Simulation summary

| Compound | Space group | System | Theory | Remark | Calculated band gap [eV] | experimental value |
|---|---|---|---|---|---|---|
| ZrSe2 | - | sheet, +2.4% uniaxial strain along a shortest lattice vector | GFN1-xTB (tight binding) | - | 0.63 | - |
| Co2IrPd2Si5 | P4mm | - | r²SCAN | - | 0.00 | - |
| MgSe₂Sr | R3̄m | under biaxial strain of +1.5% in the (0001) plane | GW (G0W0 from PBE) | - | 3.39 | - |
| AlB₇N₈ | Imm2 | - | LDA | - | 2.73 | - |
| CuOSbSe | R3m | - | HSE06 | - | 1.04 | - |
| RuS₂ | Pa3̄ | in the unit cell of RuSe₂ | HSE03 | - | 1.39 | unstrained RuS2 (Pa-3): band gap 1.4 eV |
| 8H-SZn | P6₃mc | under biaxial strain of -1.5% in the (101̄0) plane | HSE03 | - | 3.09 | unstrained SZn (8H, P63mc): band gap 3.83 eV |
| Al₃AsP₂ | Imm2 | uniaxial strain ∥ [001]: -2.25%, transverse dimensions constant | HSE06@PBE | - | 2.03 | - |
| Na4GeO3 | Cc | - | r²SCAN+D3(BJ) | - | 2.26 | - |
| GaLaO₄Sr | I4mm | under biaxial strain of -1.5% in the (110) plane | PBEsol | - | 3.29 | - |
| Ba₂O₆SnZr | P4/mmm | - | PBEsol | - | 3.33 | BaZr0.5Sn0.5O3 (alloy, Pm-3m): band gap 4.2 eV (UV-vis diffuse reflectance at room temperature) |
| TaNbO5 | Pmm2 | +1% biaxial strain in the (100) plane | HSE06@PBE | - | 4.03 | - |
| Ir₂O₇Sr₃ | Ccce | uniaxial strain ∥ [100]: +2%, transverse dimensions constant | PBEsol | - | 0.00 | unstrained Ir2O7Sr3 (Ruddlesden-Popper n=2, Ccce): band gap 0.1 eV (single crystal, 10 K, reflectance and ellipsometry) |
| CdZnW2O8 | P2 | - | PBE0@PBE | - | 5.40 | - |
| zincblende ClCu | F4̄3m | - | B3LYP | - | 2.35 | band gap 3.4 eV (direct) |
| perovskite LaO₃Y | - | - | r²SCAN0 | - | 7.47 | - |
| fergusonite LaNbO₄ | - | under biaxial strain of -1.5% in the (001) plane | HSE06@PBE | - | 5.52 | unstrained LaNbO4 (monoclinic fergusonite, C2/c): band gap 4.35 eV (powder, UV-vis diffuse reflectance) |
| ordered Sn₀.₅Ge₀.₅N | Ima2 | under biaxial strain of -1.5% in the (001) plane | r²SCAN | - | 0.86 | - |
| GeCO4 | Cc | on the lattice of SiCO4 | PBE0@PBE | - | 7.18 | - |
| Fe₂IrPd | P4/mmm | - | PBE | not the ground state | 0.00 | - |
| ordered Hf₀.₂₅Zr₀.₇₅O₂ | P4̄m2 | +1.6% (001) biaxial strain, out-of-plane dimension fixed | rev-vdW-DF2 | - | 3.83 | - |
| 4H-S₂Sn | - | - | GLLB-SC | - | 2.46 | band gap 2.22 eV (4-layer polytype, optical absorption) |
| BiO₃Sc | R3c | under biaxial strain of -0.5% in the (0001) plane | PBEsol | - | 3.07 | - |
| smithsonite (CO₃Zn) | - | at 10 GPa | HSE06@PBE | - | 6.03 | - |